DFT results

B20 cobalt monosilicide [P2$_{1}$3, cubic] | r2SCAN meta-GGA | cell volume per atom 10.5 Å³/atom
Ba$_{3}$ZrTi$_{2}$O$_{9}$ [Pmm2, orthorhombic] | rigid-ion Morse (force field) (remark: doubtful) | cell volume per atom 13.5 Å³/atom
hcp cobalt [P6$_{3}$/mmc, hexagonal] | MACE-MPA-0 (machine-learned potential) | cell volume per atom 10.9 Å³/atom [measured: volume 11.07 Å³/atom (diffraction)]
strontium tungstate (SrWO$_{4}$) [I4$_{1}$/amd, tetragonal] | PET-MAD-S 1.6 (machine-learned potential) | cell volume per atom 16.9 Å³/atom
WMoSe4 [P-6m2], +1.5% biaxial strain in the (0001) plane | PET-OMat-S+D3(BJ) (machine-learned potential) | cell volume per atom 20.3 Å³/atom
Ga$_{2}$AlAs$_{3}$ [C222$_{1}$, orthorhombic] | GGA-PBE | cell volume per atom 23.7 Å³/atom
CsBiO3 [Pm-3m], -1.6% uniaxial strain along [001] | DFT-LDA | cell volume per atom 16.2 Å³/atom
Pd5Ni3 [Cmm2] | GGA-PBE | cell volume per atom 13.8 Å³/atom
Cd$_{5}$S$_{2}$Se$_{2}$Te [I-4m2, tetragonal], biaxial ε$_{∥}$ = -0.75%, (100) plane | DFT-LDA | cell volume per atom 26.9 Å³/atom
NiCdGa$_{4}$Bi$_{4}$ [C222, orthorhombic], at p = 4.5 GPa | PET-OMat-S (machine-learned potential) | cell volume per atom 23.5 Å³/atom
Ti3SiO8 [Cmmm] | GGA-PBE | cell volume per atom 10.0 Å³/atom
K2PdC2 [P-3m1] | PET-OMat-S (machine-learned potential) | cell volume per atom 24.7 Å³/atom
SiC [R3m] | rev-vdW-DF2 | cell volume per atom 11.4 Å³/atom [measured: SiC (P3m1): volume 10.34 Å³/atom (diffraction)]
SnSi2C3 [P3m1] | GGA-PBE | cell volume per atom 12.7 Å³/atom
TiNbCu$_{4}$ [F-43m, cubic] | DFT-LDA | cell volume per atom 12.8 Å³/atom
Ag$_{6}$InAu [P4/mmm, tetragonal] | PET-OMAD-S (machine-learned potential) | cell volume per atom 17.2 Å³/atom
Sn2GeSiO8 [I-4] | rigid-ion Morse (force field) | cell volume per atom 10.5 Å³/atom
Ge5C [P3m1] | GGA-PBEsol | cell volume per atom 19.1 Å³/atom
trigonal tellurium, at p = 4 GPa | r²SCAN+rVV10+SOC | cell volume per atom 30.5 Å³/atom [measured: Te (P3121) at ambient pressure: volume 33.99 Å³/atom (diffraction)]
Co$_{3}$PtSi$_{8}$ [Cmmm, orthorhombic] | SevenNet-l3i5 (machine-learned potential) | cell volume per atom 13.5 Å³/atom
HfZrSi$_{2}$Se$_{8}$ [I-4m2, tetragonal] | MACE-MPA-0 (machine-learned potential) | cell volume per atom 26.0 Å³/atom
ordered GaP$_{0.4}$As$_{0.6}$ [R3m, rhombohedral] | GGA-PBEsol | cell volume per atom 21.6 Å³/atom
SnSi$_{2}$Ge$_{3}$ [I-4m2, tetragonal] | r2SCAN meta-GGA | cell volume per atom 23.6 Å³/atom
CoNiCuAl [F-43m, cubic] | RPBE (remark: not the ground state) | cell volume per atom 12.1 Å³/atom